Computed values

formula; space group; case; theory; remark; result; measured
fluorite-type CoSi2; Fm-3m; As substituting for Si, 1 in 16; revTPSS; -; electronic density of states near the Fermi level (within about 0.4 eV) 0.333 states/eV per atom; -
H4 K2 Pd1; I4/mmm, #139; neutral Pd vacancy (VPd), 35-atom cell; PBEsol; doubtful: the average over energy may be far from the value at the Fermi level itself, and can even change the other way; electronic density of states near the Fermi level (within about 0.4 eV) 0.195 states/eV per atom; -
HfTaSSe3; Cm; Sb substituting for S, 25% Sb; PBE+D3(BJ); -; electronic density of states near the Fermi level (within about 0.4 eV) 0.368 states/eV per atom; -
C1 Ge1 Si2; P3m1, #156; neutral Ge vacancy (VGe) (site 3 of 3), 36-atom cell; LDA; -; electronic density of states near the Fermi level (within about 0.4 eV) 0.166 states/eV per atom; -
C3 Hf1 N2 Nb1 Zr3; Imm2, #44; -; PBEsol; -; "electronic density of states near the Fermi level (within about 0.4 eV) 0.278 states/eV per atom; E_mix (ref. Hf₄NbC₃N₂ and Zr₄NbC₃N₂, both Imm2) 2.211 meV atom⁻¹"; -
As1 Fe2; P6̄2m, #189; -; r2SCAN; -; "electronic density of states near the Fermi level (within about 0.4 eV) 0.867 states/eV per atom; DOS spin polarization near E_F -50.32 %; largest local spin magnetic moment μ_spin 2.805 Bohr magnetons"; As1 Fe2 (P4/nmm): ordered moment = 1.28 μB (for Fe, 290 K, Fe I site)
spinel Co₃S₄; -; -; rSCAN; -; electronic density of states near the Fermi level (within about 0.4 eV) 0.665 states/eV per atom; -
N3 Ta2 V1; P6̄, #174; Ta-site Nb (Nb_{Ta}) (6-fold site), under -2.25% of biaxial strain in the (0001) plane, 8.33% Nb; PBE; doubtful; electronic density of states near the Fermi level (within about 0.4 eV) 0.189 states/eV per atom; -
Li4AgCuBi2; R3m; -; vdW-DF-cx; -; electronic density of states near the Fermi level (within about 0.4 eV) 0.077 states/eV per atom; -
TiWAl6; C2/m; Cd substituting for Al (next to 8 Al, 2 Ti and 2 W), 1 in 18; LAK; -; electronic density of states near the Fermi level (within about 0.4 eV) 0.245 states/eV per atom; -
AuCu3-type LaBi₃; -; -; PBEsol; doubtful; electronic density of states near the Fermi level (within about 0.4 eV) 0.534 states/eV per atom; -
Pt2 Te8 Ti1 Zr1; P2/m, #10; Te-site Bi (BiTe) (site 2 of 4), 6.25% Bi; r2SCAN+D3(BJ); -; electronic density of states near the Fermi level (within about 0.4 eV) 0.414 states/eV per atom; -
double perovskite Ba2FeMoO6; Fm-3m; -; PBE; -; "electronic density of states near the Fermi level (within about 0.4 eV) 0.215 states/eV per atom; DOS spin polarization near E_F -96.62 %; largest local spin magnetic moment μ_spin 3.579 Bohr magnetons"; ordered moment = 4.1 μB (for Fe, 10 K, neutron powder diffraction)
In5 Sn1; R32, #155; neutral In vacancy (VIn) (next to 10 In and 2 Sn), under +2% of biaxial strain in the (0001) plane, 24-atom cell; optB88-vdW; -; electronic density of states near the Fermi level (within about 0.4 eV) 0.506 states/eV per atom; -
Hf₂InC MAX phase; -; under +1.5% of biaxial strain in the (0001) plane (on the ordered crystal's own axes); WC; -; electronic density of states near the Fermi level (within about 0.4 eV) 0.284 states/eV per atom; -
C14 ScFe2; P63/mmc; Cu substituting for Fe (site 1 of 2), 12.5% Cu; LDA; -; "electronic density of states near the Fermi level (within about 0.4 eV) 1.071 states/eV per atom; DOS spin polarization near E_F -8.29 %; net μ_spin per cell 7.624 Bohr magnetons; largest local spin magnetic moment μ_spin 1.357 Bohr magnetons"; -
Hf8 N5; P4̄m2, #115; neutral N vacancy (VN) (site 1 of 4), 26-atom cell; AM05; -; electronic density of states near the Fermi level (within about 0.4 eV) 0.522 states/eV per atom; -
Bi1 Li5; R32, #155; neutral Li vacancy (VLi) (next to 3 Bi and 9 Li), 24-atom cell; PBE; -; electronic density of states near the Fermi level (within about 0.4 eV) 0.376 states/eV per atom; -
C2 Si3; R3m, #160; C-site B (BC) (site 4 of 4), 6.25% B; PBEsol; -; electronic density of states near the Fermi level (within about 0.4 eV) 0.177 states/eV per atom; -
Mg3Sb2P4; P-43m; neutral Sb vacancy (site 2 of 2), 36-atom cell; r2SCAN+rVV10; -; electronic density of states near the Fermi level (within about 0.4 eV) 0.170 states/eV per atom; -
Pt1 Ti2 V1; Fm3̄m, #225; Pt-site Ag (Ag_{Pt}), 1 in 8; r2SCAN; -; "electronic density of states near the Fermi level (within about 0.4 eV) 0.853 states/eV per atom; DOS spin polarization near E_F -46.40 %; net μ_spin per cell 10.34 Bohr magnetons; largest local spin magnetic moment μ_spin 1.692 Bohr magnetons"; -
B1 Co1 Ni1; Ima2, #46; -; r2SCAN; -; "electronic density of states near the Fermi level (within about 0.4 eV) 0.718 states/eV per atom; DOS spin polarization near E_F -53.11 %; largest local spin magnetic moment μ_spin 1.265 Bohr magnetons"; -
Al12 Nb1 Ta2 W1; Pmmm, #47; Al-site Cd (CdAl) (site 1 of 6), 1 in 24; r2SCAN+SOC; -; electronic density of states near the Fermi level (within about 0.4 eV) 0.162 states/eV per atom; -
Cu1 Th2; I4/mcm, #140; neutral Cu self-interstitial (Cuᵢ), 24-atom cell; PBEsol; -; electronic density of states near the Fermi level (within about 0.4 eV) 1.108 states/eV per atom; -